PBEsol predicts that Al3 B5 N8 (space group No. 8) (+2% uniaxial strain along [100], other dimensions held) has a calculated band gap of 3.16 eV. r²SCAN gives Ge2 Ni1 Ru1 (space group No. 26) (+1.2% biaxial strain in the (001) plane) an average DOS within approximately ±0.2 eV of the Fermi level of 0.230 states/eV per atom, a strain energy of 3.160 meV per atom and a mean in-plane stress σ$_∥$ (positive = tensile) of 3.149 GPa. revPBE predicts that Cd1 Hg1 S1 Se1 (space group No. 25) has a volume per atom of 29.4 Å³/atom. PBEsol+U gives cubic LaFeO$_3$ (at 5 GPa) (remark: doubtful) a volume per atom of 11.5 Å³/atom. When LaFeO3 (Pnma) at ambient pressure is measured, the volume is 12.10 Å³/atom (50 K, diffraction).